DFT results

We ran PBEsol on the (100) surface of Hg4ZnS5 (I-4m2) (6.1 Å film) and found that its mean distance to the closest neighbouring atom is 2.435 Å, its height difference between the highest and lowest nuclei in the film is 4.452 Å and its minimum interatomic distance is 2.293 Å.
We ran HSE06 on the cubic SrCaSn (110) surface (#216) (film 13.6 angstroms in thickness) and found that its mean distance to the closest neighbouring atom is 3.303 Å, its height difference between the highest and lowest nuclei in the film is 11.22 Å and its minimum interatomic distance is 3.217 Å.
We ran HISS on the orthorhombic Ta$_{5}$Mo (010) surface (#65) (film 6.9 angstroms in thickness) (remark: doubtful: it includes the strain energy of another functional's geometry) and found that its γ$_{surf}$ is 3.0 J m⁻².
When the neutral Sn$_{\mathrm{Ti}}$ defect in a sheet of ZrTiSnS$_{6}$ (simulation box of 36 atoms) is calculated with PBEsol, the E$_{vac}$ − E$_{VBM}$ is 6.4 eV.
We ran r2SCAN+D3(BJ) on the neutral I$_{\mathrm{Br}}$ defect (site 1 of 2) in triclinic PtBr$_{2}$I$_{2}$ (#2) (30-atom simulation cell, with respect to the elemental phases) and found that its E$_{f}$ is 0.2 eV.
We ran HSE06 on monoclinic K$_{2}$PbSnGeSe$_{4}$ (#8) and found that its E$_{f}$ is -0.7 eV per atom.
When the tetragonal K$_{2}$MnCl$_{4}$Br$_{2}$ (101) surface (#139) (film 22.6 angstroms in thickness) is calculated with vdW-DF2, the largest on-site spin moment is 2.827 μB.
Experimentally, In5P2As3 (alloy, F-43m) has a band gap of 0.79 eV (film, 77 K, photoluminescence). When tetragonal In$_{5}$P$_{2}$As$_{3}$ (#119) is calculated with HSE06, the calculated minimum vertical band gap is 0.713 eV.
When the Br$_{\mathrm{O}}$ defect (site 3 of 3) in monoclinic Ba$_{2}$WO$_{3}$F$_{4}$ (#9) (1-in-12 replacement) is calculated with optB88-vdW, the total spin moment m$_{s}$ of the cell is 1.004 μB and the largest on-site spin moment is 0.596 μB.
We ran r2SCAN on the rhombohedral HfAuN (11-20) surface (#166) (film 10.5 angstroms in thickness) and found that its mean distance to the closest neighbouring atom is 2.313 Å, its height difference between the highest and lowest nuclei in the film is 8.971 Å and its minimum interatomic distance is 2.025 Å.
We ran PBEsol on the monoclinic Sc$_{8}$FeCu$_{2}$ (110) surface (#12) (film 8.9 angstroms in thickness) and found that its calculated VBM–CBM gap is 0.0 eV.
We ran r2SCAN on monoclinic Mg$_{6}$Ir$_{4}$ZnCdSi$_{4}$ (#8) and found that its mean separation ⟨d⟩ between zinc and its 11 closest neighbors is 2.791 Å and its mean separation ⟨d⟩ between cadmium and its 11 closest neighbors is 2.866 Å.